According to PBE, delta′-niobium nitride in P63/mmc has a volume per atom of 10.7 Å³/atom. In experiments on it, the volume is 10.55 Å³/atom (diffraction). At the PBEsol level, Hf2NbN3 in P-3m1 shows a volume per atom of 11.1 Å³/atom. At the PBE level, Mg4STe3 in P-4m2 (+1.5% biaxial strain in the (001) plane) (remark: without LO-TO splitting) shows a highest Γ-point phonon frequency of 297 1/cm. According to PBEsol, MnCrSTe in P3m1 has a formation energy of -0.22 eV/atom. According to CHGNet 0.3.0 (machine-learned potential), VMnNaF6 in P42nm (under biaxial strain of +1% in the (001) plane, other dimensions fixed) has an E(ε) − E(0) of 0.857 meV atom⁻¹ and an average in-plane stress (σxx + σyy)/2 (tensile > 0) of 0.954 GPa. At the PET-MAD-S 1.6 (machine-learned potential) level, YSc4N5 in R-3m shows a Voigt–Reuss–Hill shear modulus of 153.8 GPa, a modulus of elasticity (Hill average) of 359.4 GPa, an elastic stiffness c11 of 380.4 GPa, an elastic stiffness c12 of 81.23 GPa, an elastic stiffness c13 of 75.68 GPa and an elastic stiffness c33 of 401.2 GPa. According to PBE, HgNi2Si in P4/mmm (at a pressure of 8 GPa) has a relative change in volume ΔV/V0 of -5.038 %. According to MACE-MPA-0 (machine-learned potential), SnPbSr in P63/mmc has a formation energy of -0.41 eV/atom. At the PBE level, HfO2 in Pca21 (+2% biaxial strain in the (001) plane, other dimensions held) shows a hole eff. mass (directional harmonic avg.) of 1.998 m_e, an E(ε) − E(0) of 11.66 meV atom⁻¹ and an average in-plane stress (σxx + σyy)/2 (tensile > 0) of 7.803 GPa. At the SevenNet-l3i5 (machine-learned potential) level, Al4Ba in I4/mmm (remark: without LO-TO splitting) shows a highest Γ-point phonon frequency of 299 1/cm. According to PBE, cobalt (Co) in Fm-3m has a mean density of states in a window of roughly ±0.2 eV centred on EF of 1.123 states/eV per atom, a ⟨vF⟩ of 3.816 10⁵ m/s, a spin polarization near the Fermi level of -73.75 % and a maximum spin magnetic moment on a single atom of 1.683 Bohr magnetons. In experiments on Co (cubic close-packed (fcc), nanocrystalline, Fm-3m), the ordered moment is 1.8 μB (film, 21.6 nm, for Co, 300 K, SQUID magnetometry). According to PET-OMAD-S (machine-learned potential), tin carbide (SnC) in P63mc has a volume per atom of 15.9 Å³/atom. According to rigid-ion Morse (force field), ZnCa3O4 in R-3m has a minimum optical phonon frequency ω_min at the Γ point (imaginary modes negative) of 58.79 1/cm. According to PBEsol, Ga2InAs3 in C2221 has a formation energy of -0.26 eV/atom. At the PET-OMat-S (machine-learned potential) level, PVO4 in Cmmm (+1.2% biaxial strain in the (001) plane) shows a volume per atom of 9.3 Å³/atom. Measurements on unstrained PVO4 (Cmcm) find a volume of 10.65 Å³/atom (diffraction). At the PBEsol+D3(BJ) level, CuCl2 in P4/mmm shows a ⟨vF⟩ of 4.196 10⁵ m/s. According to MACE-MPA-0 (machine-learned potential), InCu2AlO4 in C2/m has a volume per atom of 12.3 Å³/atom. At the rev-vdW-DF2 level, MoReS3Se in Pmm2 (-1.6% uniaxial strain along [010]) shows a volume per atom of 18.0 Å³/atom. According to MACE-MPA-0+D3(BJ) (machine-learned potential), MgAgPO4 in Cmcm has a volume per atom of 11.3 Å³/atom. According to PBEsol, SnHfZn2O6 in R3 (+1% uniaxial deformation along [11-20]) has a mean transverse strain ε_trans of -0.332 %. According to r²SCAN, face-centered cubic aluminum (-3.6% (110) biaxial strain) has a density of states at the Fermi level of 0.354 states/eV per atom and a ⟨vF⟩ of 15.51 10⁵ m/s. According to r²SCAN, VMnO3 in R-3 (at a pressure of 6 GPa) has a computed E_gap of 0.39 eV. At the rVV10 level, ZrVSi2 in Cmmm shows a density of states at the Fermi level of 0.535 states/eV per atom and a ⟨vF⟩ of 3.873 10⁵ m/s. According to MACE-MPA-0 (machine-learned potential), strontium aluminum niobate (Sr2AlNbO6) in P4/mmm (remark: without LO-TO splitting) has a highest Γ-point phonon frequency of 695 1/cm. At the r2SCAN+D3(BJ) level, boron thiophosphate (BPS4) in I222 (+1.2% (001) biaxial strain) shows a volume per atom of 21.8 Å³/atom. In the lab, unstrained BPS4 (I222) shows a volume of 22.15 Å³/atom (diffraction). At the HSE06 level, CGeSi14 in P-42m shows a computed direct gap Eg,dir of 0.861 eV. According to Tersoff (force field), SiGe in R-3m (+1% biaxial strain in the (0001) plane) has a minimum optical phonon frequency ω_min at the Γ point (imaginary modes negative) of 123.1 1/cm. At the PBEsol level, AgScO2 in R3m shows a crystal density of 5.951 g/cc, a mean nearest-neighbour (NN) spacing of 2.102 Å, a unit cell dimension a of 3.139 Å, a cell parameter along the c axis of 18.13 Å and a mean radius of the first coordination shell around the oxygen site of 2.238 Å. At the PBE level, iron platinum (FePt) in R-3m (ISPIN = 1) (remark: doubtful: it includes the strain energy of another functional's geometry) shows a relative energy vs. the run started from ferromagnetic order of 647.0 meV per Fe atom. According to PBEsol, alpha′-InAg3 in Pm-3m has a mean density of states in a window of roughly ±0.2 eV centred on EF of 0.290 states/eV per atom, a ⟨vF⟩ of 12.65 10⁵ m/s, a Voigt–Reuss–Hill shear modulus of 27.52 GPa, a modulus of elasticity (Hill average) of 75.89 GPa, an elastic stiffness c11 of 121.4 GPa and an elastic stiffness c12 of 95.93 GPa. In experiments on InAg3 (alloy, P63/mmc), the Young's modulus is 82.3 GPa (303 K, nanoindentation). According to PBE, Al2GaInO6 in R3 (-1% (10-10) biaxial strain) has a cell parameter along the c axis of 13.44 Å, a crystal density of 5.553 g/cc, a mean nearest-neighbour (NN) spacing of 1.929 Å, a smallest first-neighbour distance of oxygen of 1.886 Å, a maximum first-shell O–neighbour separation r_max of 2.307 Å and a strain along the (10-10) plane normal of 0.769 %. According to r²SCAN, MoSiC2 in P3m1 (+2.4% biaxial strain in the (0001) plane) (remark: without LO-TO splitting) has a highest Γ-point phonon frequency of 765 1/cm.